Ca₄LuB₃O₁₀ (space group No. 8), neutral B monovacancy (V_B) (site 2 of 2), 36 atoms/cell by DFT-PBEsol → theoretical widest gap near the Fermi level 3.373 eV, theoretical gap between filled and empty levels 0.556 eV
tricalcium divanadate (space group No. 12) by HISS → theoretical widest gap near the Fermi level 6.043 eV, theoretical gap between filled and empty levels 6.043 eV; vs lab value: Ca3V2O8 (R3c): optical gap = 3.55 eV (powder, UV-vis diffuse reflectance onset)
lithium yttrium double tungstate (space group No. 13), S-for-O substitution (S_O) (site 3 of 4), S doping level: 6.25% by LAK → theoretical widest gap near the Fermi level 2.736 eV, theoretical gap between filled and empty levels 2.736 eV
NaLiY₂F₈ (sodium lithium yttrium fluoride) (space group No. 63), neutral F monovacancy (V_F) (next to 2 Y), 24 atoms/cell by r2SCAN+D3(BJ) → theoretical widest gap near the Fermi level 5.665 eV, theoretical gap between filled and empty levels 0.909 eV
InSbCl₆ (space group No. 149) by r2SCAN+D3(BJ) → theoretical widest gap near the Fermi level 3.072 eV, theoretical gap between filled and empty levels 3.072 eV
zinc-blende CdTe (space group F-43m) by OFR2 → theoretical widest gap near the Fermi level 0.863 eV, theoretical gap between filled and empty levels 0.863 eV; vs lab value: band gap = 1.47 eV (direct)
Cs₂LiRhCl₆ (cesium lithium rhodium chloride) (space group No. 164) by DFT-HSE06 → theoretical widest gap near the Fermi level 3.573 eV, theoretical gap between filled and empty levels 3.573 eV
AgCuF6 (space group R-3), Zn substituting for Cu, 1 in 4 by DFT-HSE06 → theoretical widest gap near the Fermi level 1.140 eV, theoretical gap between filled and empty levels 0.000 eV, net spin moment of the cell 1 μB, largest spin moment on one atom 1.244 μB
Ca₅MnSe₆ (calcium manganese selenide) (space group No. 12) by DFT-r2SCAN → theoretical widest gap near the Fermi level 2.101 eV, theoretical gap between filled and empty levels 2.101 eV
MgZn₃S₂Se₂ (space group No. 156) by optPBE-vdW → theoretical widest gap near the Fermi level 1.437 eV, theoretical gap between filled and empty levels 1.437 eV
Cs₂CuAuBr₆ (cesium copper gold bromide) (space group No. 139) by DFT-r2SCAN → theoretical widest gap near the Fermi level 1.739 eV, theoretical gap between filled and empty levels 0.610 eV
lanthanum sulfofluoride (space group No. 62), O-for-F substitution (O_F), 1 out of 8 by DSH (remark: doubtful) → theoretical widest gap near the Fermi level 2.806 eV; vs lab value: undoped LaSF (tetragonal, PbFCl type, P4/nmm): optical gap = 3.0 eV (diffuse reflectance)